TiSi₂O₅ in P1
functional: r2SCAN+U
volume per atom: 15.5 A^3/atom

Mn₇OF₁₂ in P4̄
functional: r2SCAN+U+rVV10
volume per atom: 28.9 A^3/atom

bismuth protactinium sulfide (BiPa₂S₆) in P3̄
functional: r2SCAN+rVV10
volume per atom: 21.4 A^3/atom

CsBi2VO6 in Pca21
functional: r2SCAN+rVV10
volume per atom: 18.9 A^3/atom

gadolinium indium oxide (GdInO₂) in P1̄
functional: DFT (r2SCAN)
volume per atom: 16.5 A^3/atom

NiBTe₃ in P3̄1m
functional: r2SCAN+rVV10
volume per atom: 22.1 A^3/atom

Si₃S₇ in P1
functional: r2SCAN+rVV10
volume per atom: 24.0 A^3/atom

NiInGe in P21/m
functional: DFT (r2SCAN)
volume per atom: 17.9 A^3/atom

barium aluminum vanadium oxide (BaAl₈V₄O₁₇) in P6₃/mmc
functional: r2SCAN+U
volume per atom: 10.7 A^3/atom

calcium pyroantimonate in Imma
functional: DFT (r2SCAN)
volume per atom: 12.7 A^3/atom
measured: Ca2Sb2O7 (Fd-3m): volume 12.27 Å³/atom (diffraction)

magnesium tantalate in Pbcn
functional: r2SCAN+rVV10
volume per atom: 11.1 A^3/atom
measured: MgTa2O6 (P42/mnm): volume 11.38 Å³/atom (diffraction)

europium tantalum sulfide (EuTa₂S₆) in P2₁/c
functional: DFT (r2SCAN)
volume per atom: 22.9 A^3/atom

aluminum vanadium telluride (Al₂VTe₄) in P3̄m1
functional: r2SCAN+rVV10
volume per atom: 29.9 A^3/atom

Pd₇In₅ intermetallic in C2/m
functional: DFT (r2SCAN)
volume per atom: 17.0 A^3/atom

FeAsTe in P2₁2₁2
functional: DFT (r2SCAN)
volume per atom: 17.9 A^3/atom

Ag3ZrNbS5 in P1
functional: r2SCAN+rVV10
volume per atom: 20.1 A^3/atom

lanthanum scandium nitride (La₂ScN₃) in Cm
functional: DFT (r2SCAN)
volume per atom: 16.3 A^3/atom

Cu₃Si₃B₂ in R3̄m
functional: DFT (r2SCAN)
volume per atom: 13.7 A^3/atom

Mo₃GeAs₄ in P4̄n2
functional: r2SCAN+rVV10
volume per atom: 16.0 A^3/atom

Ba₂HfOS₃ in Pnnm
functional: DFT (r2SCAN)
volume per atom: 27.1 A^3/atom

LiY intermetallic in C2/m
functional: DFT (r2SCAN)
volume per atom: 27.3 A^3/atom

barium lanthanum copper arsenide (Ba₃LaCuAs₄) in P2₁/c
functional: DFT (r2SCAN)
volume per atom: 31.6 A^3/atom

BaIn2ZrSe6 in C2/m
functional: DFT (r2SCAN)
volume per atom: 27.9 A^3/atom

hafnium zirconium carbide (HfZr₄C₄) in C2/m
functional: DFT (r2SCAN)
volume per atom: 14.4 A^3/atom